Calculated properties

formula & symmetry & case & method & remark & result & measured \\
\hline
Sc-Cu-Co-Ga compound ScCuCoGa & F$\bar{4}$3m, #216 & on the lattice of ScIrCoGa & GGA-PBEsol & - & lowest ω$_{opt}$(Γ) (< 0 if imaginary) 114.1 1/cm & - \\
titanium tungsten vanadium carbide (TiWVC$_3$) & P3m1, #156 & -1% biaxial strain in the (10-10) plane & PET-OMAD-S (machine-learned potential) & - & lowest ω$_{opt}$(Γ) (< 0 if imaginary) 110.5 1/cm & - \\
cesium lead gallium chloride (CsPbGaCl$_6$) & P312, #149 & - & MACE-MPA-0+D3(BJ) (machine-learned potential) & - & K$_0$ 16 GPa & - \\
magnesium zinc nitride (Mg$_3$ZnN) & Pm$\bar{3}$m, #221 & - & SevenNet-0 (machine-learned potential) & - & lowest ω$_{opt}$(Γ) (< 0 if imaginary) 77.13 1/cm & - \\
ZnNiH3 & Pm-3m & - & HSE & - & calculated VBM–CBM gap 0.00 eV & - \\
Ag$_4$CsKRb$_2$S$_4$ & C2/m, #12 & +1% biaxial strain in the (100) plane & GGA-PBEsol & - & calculated lowest direct bandgap 0.326 eV & - \\
Ti2Se & P63/mmc & - & SevenNet-0 (machine-learned potential) & - & cell volume per atom 18.2 Å3/atom & Ti2Se (Pnnm): volume = 16.46 Å³/atom (diffraction) \\
Co-Ti-Ni compound Co$_4$Ti$_3$Ni & Im$\bar{3}$m, #229 & - & optB88-vdW & - & DOS within ~0.2 eV of E$_F$ 1.094 states/eV per atom; spin polarisation near the Fermi level -3.31 %; maximum site-projected spin moment 0.041 μ_B & - \\
Hg-Au-Cu compound Hg$_5$AuCu$_2$ & I4/mmm, #139 & - & HSE & doubtful: the cell and its end members may not have kept one structure & mixing enthalpy with respect to Pm$\bar{3}$m Au$_3$Cu and Pm$\bar{3}$m Hg$_3$Cu -4.197 meV/atom & - \\
cuprous selenide & Pn$\bar{3}$m, #224 & - & HSE & without LO-TO splitting & maximum zone-center phonon frequency (no LO-TO splitting) 318 1/cm & - \\
cubic perovskite BaMoO$_3$ & - & +1% uniaxial strain along [001], other dimensions held & OFR2 & - & calculated VBM–CBM gap 0.00 eV & - \\
ordered AlP$_{0.5}$Sb$_{0.5}$ & R3m, #160 & +1.2% biaxial strain in the (0001) plane & LC-ωPBE & - & calculated VBM–CBM gap 5.52 eV & - \\
HfAuZn2 & F-43m & - & rSCAN & - & cell volume per atom 16.6 Å3/atom & - \\
potassium calcium tin sulfide (K$_2$CaSnS$_4$) & P2/m, #10 & - & r²SCAN+D3(BJ)-ATM & - & harmonic average of the effective mass of holes over crystal directions 0.667 mₑ & - \\
LaPtGe2As & I4mm & - & GGA-PBEsol & - & lowest ω$_{opt}$(Γ) (< 0 if imaginary) 64.97 1/cm & - \\
CN$_3$Zr$_4$ & Amm2, #38 & on the lattice of Nb4CN3 & HSE & - & DOS within ~0.2 eV of E$_F$ 0.373 states/eV per atom & - \\